NaKGeF6 in F-43m, biaxial ε∥ = -1.5%, (001) plane by GW (G0W0@PBE) → calculated smallest direct gap 10.44 eV
B20 MnSi by MACE-MPA-0 (machine-learned potential) → volume 11.8 Å³ per atom; vs experiment: volume 11.82 Å³/atom (diffraction)
face-centered cubic Pd by PBE+SOC → density of states within about 0.2 eV of the Fermi level 2.121 states/eV per atom, mean Fermi velocity 2.812 10⁵ m/s
Al2Sc3N5 in I4/mmm by PBEsol → calculated smallest direct gap 0.186 eV
cubic TiSrO3 in Pm-3m, -1.2% strain applied along the [111] axis by LDA (remark: doubtful) → lowest optical phonon at the zone centre (negative if imaginary) 57.32 cm⁻¹
Cs4P2S5 in Cm by PBEsol (remark: doubtful) → hole mass (harmonic mean over directions) 3.220 m_e
AlGaSbAs in Cm by PBEsol → bulk modulus 59 GPa
ZrTe5 in Cmcm, +2% uniaxial strain along [100] by PBE+D3(BJ) → lattice constant a 4.052 Å, lattice constant b 14.28 Å, lattice constant c 13.48 Å, density 6.208 g/cm³, mean distance to the nearest neighbour 2.902 Å, shortest distance from Te to its first shell of neighbours 2.792 Å; vs experiment: ZrTe5 (Cmcm): a = 3.96, b = 14.5, c = 13.78 Å (powder X-ray diffraction, on the paper's own axes); unstrained ZrTe5 (Cmcm): density 6.079 g/cm³ (298 K, pycnometry)
Ta2LiKO6 in R32 by PBE → calculated band gap 2.59 eV
SrPbZr2O6 in I-42m by revTPSS (remark: doubtful: it includes the strain energy of another functional's geometry) → formation energy -2.93 eV per atom
Al4AsPSb2 in Pmm2, Pm order with 62% unlike pairs by LDA (remark: doubtful: it includes the strain energy of another functional's geometry) → energy relative to the Pm order with 46% unlike pairs 17.27 meV/atom
Cd4SeTe3 in P3m1, -1% biaxial strain in the (0001) plane by PBE → energy relative to the unstrained cell 1.714 meV/atom, mean in-plane stress, positive in tension -0.680 GPa